First-principles data

We ran HSE06 on La3LuO6 (P3m1) (at 10 GPa) and found that its a-axis lattice constant is 3.794 Å, its c is 11.56 Å, its density is 7.926 g/cm³, its average nearest-neighbor distance is 2.312 Å, its shortest bond length from Lu to its first coordination sphere is 2.129 Å and its longest Lu bond length in the first coordination shell is 2.231 Å.
We ran r²SCAN on Nb1 S1 (P$\bar{6}$m2) and found that its a-axis lattice constant is 3.300 Å, its c is 3.314 Å, its density is 6.638 g/cm³, its average nearest-neighbor distance is 2.525 Å, its shortest bond length from S to its first coordination sphere is 2.525 Å and its longest S bond length in the first coordination shell is 2.525 Å. As measured, it has a = 3.35, c = 3.2 Å (diffraction).
When Bi1 Sb1 Se3 (P2$_1$/m) is calculated with HSE06, the a-axis lattice constant is 7.188 Å, the cell length b is 4.069 Å, the c is 10.85 Å, the density is 6.029 g/cm³, the average nearest-neighbor distance is 2.736 Å and the lattice angle β of the conventional cell is 99.83 deg.
When ilmenite-type CaSnO$_3$ (biaxially strained by -2% in the (0001) plane) is calculated with r²SCAN, the a-axis lattice constant is 5.392 Å, the c is 15.58 Å, the density is 5.251 g/cm³, the average nearest-neighbor distance is 2.083 Å, the shortest bond length from O to its first coordination sphere is 2.038 Å and the longest O bond length in the first coordination shell is 2.448 Å. In experiments on unstrained CaSnO3 (R-3), a = 5.487, c = 15.287 Å (diffraction). In experiments on unstrained CaSnO3 (perovskite type, Pnma), the density is 5.572 g/cm³ (X-ray cell volume).
We ran HSE06 on O2 Sn1 Sr1 (Pmmn) and found that its a-axis lattice constant is 3.748 Å, its cell length b is 6.111 Å, its c is 7.524 Å, its density is 4.593 g/cm³ and its average nearest-neighbor distance is 2.104 Å.
When Ga1 Li1 S4 Zn2 (I$\bar{4}$2m) (at p = 10 GPa) is calculated with r²SCAN, the a-axis lattice constant is 5.226 Å, the c is 10.20 Å, the density is 4.001 g/cm³, the average nearest-neighbor distance is 2.235 Å, the shortest bond length from S to its first coordination sphere is 2.224 Å and the longest S bond length in the first coordination shell is 2.257 Å.
We ran PBEsol on Ga3 Gd1 O6 (R3) (uniaxial strain ε = +1.2% along [0001]) and found that its a-axis lattice constant is 5.200 Å, its c is 13.84 Å, its density is 7.109 g/cm³, its average nearest-neighbor distance is 1.972 Å, its shortest bond length from O to its first coordination sphere is 1.925 Å and its longest O bond length in the first coordination shell is 2.199 Å.
We ran PBEsol on Ge3 Se2 Sn1 Te2 (Cm) and found that its a-axis lattice constant is 13.88 Å, its cell length b is 4.119 Å, its c is 7.150 Å, its density is 6.181 g/cm³, its average nearest-neighbor distance is 2.761 Å and its lattice angle β of the conventional cell is 99.66 deg.
When As1 O5 Ta1 (P4/nmm) (uniaxial strain ε = -2.4% along [110]) is calculated with r²SCAN, the a-axis lattice constant is 6.669 Å, the c is 3.990 Å, the density is 6.290 g/cm³, the shortest bond length from O to its first coordination sphere is 1.668 Å and the average transverse strain is 0.859 %.
We ran r²SCAN on tetragonal HfO$_2$ (uniaxial strain ε = -1% along [110]) and found that its a-axis lattice constant is 3.563 Å, its c is 5.212 Å, its density is 10.56 g/cm³, its average nearest-neighbor distance is 2.055 Å, its shortest bond length from Hf to its first coordination sphere is 2.055 Å and its longest Hf bond length in the first coordination shell is 2.055 Å. Experiment gives unstrained HfO2 (phase not stated) a density of 10.01 g/cm³.
We ran r²SCAN on Al1 As2 In2 N1 (P3m1) and found that its a-axis lattice constant is 3.950 Å, its c is 9.689 Å, its density is 5.332 g/cm³ and its average nearest-neighbor distance is 2.270 Å.
We ran r²SCAN on Zr3C2N (I4/mmm) and found that its a-axis lattice constant is 3.302 Å, its c is 14.02 Å, its density is 6.773 g/cm³ and its average nearest-neighbor distance is 2.325 Å.
When TeO2 (C2) (+1.5% biaxial strain in the (100) plane) is calculated with r²SCAN, the a-axis lattice constant is 7.561 Å, the cell length b is 4.729 Å, the c is 5.443 Å, the density is 5.476 g/cm³, the average nearest-neighbor distance is 1.886 Å and the shortest bond length from Te to its first coordination sphere is 1.850 Å. As measured, unstrained TeO2 (paratellurite, P41212) has a density of 5.99 g/cm³ (298 K).
We ran PBEsol on N1 S1 Sc2 (R$\bar{3}$m) and found that its a-axis lattice constant is 3.338 Å, its c is 17.30 Å, its density is 4.059 g/cm³ and its average nearest-neighbor distance is 2.337 Å.
We ran r²SCAN on Cu4 Mg1 Sc1 (F$\bar{4}$3m) (uniaxial strain ε = -1% along [111]) and found that its a-axis lattice constant is 6.990 Å, its density is 6.292 g/cm³, its average nearest-neighbor distance is 2.594 Å, its shortest bond length from Cu to its first coordination sphere is 2.452 Å, its longest Cu bond length in the first coordination shell is 2.492 Å and its average transverse strain is 0.237 %.
We ran r²SCAN on ordered AlAs$_{0.75}$Sb$_{0.25}$ (Pmm2) and found that its a-axis lattice constant is 4.102 Å, its cell length b is 8.214 Å, its c is 5.796 Å, its density is 3.864 g/cm³, its average nearest-neighbor distance is 2.487 Å and its shortest bond length from Sb to its first coordination sphere is 2.616 Å.
When Ni5 Ta1 (P$\bar{6}$2m) (uniaxial strain ε = -3% along [0001]) is calculated with r²SCAN, the a-axis lattice constant is 4.471 Å, the c is 3.936 Å, the density is 11.56 g/cm³, the average nearest-neighbor distance is 2.453 Å, the shortest bond length from Ni to its first coordination sphere is 2.434 Å and the longest Ni bond length in the first coordination shell is 2.795 Å.
When O2 Rb1 Sb1 (C2/c) is calculated with r²SCAN, the a-axis lattice constant is 7.998 Å, the cell length b is 9.012 Å, the c is 5.586 Å, the density is 4.720 g/cm³, the average nearest-neighbor distance is 2.188 Å and the lattice angle β of the conventional cell is 123.3 deg.
We ran r²SCAN on CuAgHgSnS4 (I-4) (+1.5% biaxial strain in the (001) plane) and found that its a-axis lattice constant is 5.823 Å, its c is 10.90 Å, its density is 5.564 g/cm³, its average nearest-neighbor distance is 2.384 Å, its shortest bond length from Sn to its first coordination sphere is 2.443 Å and its longest Sn bond length in the first coordination shell is 2.443 Å.
We ran r²SCAN on chalcopyrite CuBS$_2$ (biaxially strained by +1% in the (110) plane) and found that its a-axis lattice constant is 4.999 Å, its c is 9.133 Å, its density is 4.031 g/cm³, its average nearest-neighbor distance is 2.031 Å, its shortest bond length from B to its first coordination sphere is 1.953 Å and its longest B bond length in the first coordination shell is 1.963 Å. In the lab, unstrained CuBS2 (I-42d) shows a = 5.044, c = 8.947 Å (powder X-ray diffraction).
We ran r²SCAN on ordered Cd$_{0.6}$Zn$_{0.4}$Te (R3m) and found that its a-axis lattice constant is 4.502 Å, its c is 55.58 Å, its density is 5.647 g/cm³ and its average nearest-neighbor distance is 2.734 Å.
When C4 Hf1 Si1 Zr2 (P3m1) is calculated with r²SCAN, the a-axis lattice constant is 3.461 Å, the c is 11.44 Å, the density is 6.119 g/cm³ and the average nearest-neighbor distance is 2.074 Å.
When Hf2 N1 Zn1 (Cmcm) is calculated with r²SCAN, the a-axis lattice constant is 3.223 Å, the cell length b is 16.98 Å, the c is 4.375 Å, the density is 12.11 g/cm³ and the average nearest-neighbor distance is 2.294 Å.
When Ba4 S2 Se1 Te1 (Pmmm) is calculated with HSE06, the a-axis lattice constant is 4.685 Å, the cell length b is 6.661 Å, the c is 9.397 Å, the density is 4.643 g/cm³ and the average nearest-neighbor distance is 3.280 Å.